DFT results

CoPtNi (P3m1) by PBEsol => net moment 0.91 μB/atom
KRb3H4 (Pm-3m) by PBEsol => longitudinal speed of sound in a polycrystal 3.224 km/s, transverse speed of sound in a polycrystal 1.961 km/s, elastic Debye temperature 220.3 K
Ba₂YTaO₆ (Fm-3m) by HSE06@PBE => calculated band gap 5.16 eV; vs measured: band gap = 4.6 eV (powder, diffuse reflectance)
Zn4S2SeTe (Cm), (010) surface, 4.0 Å film by HSE06@PBE => calculated band gap 3.55 eV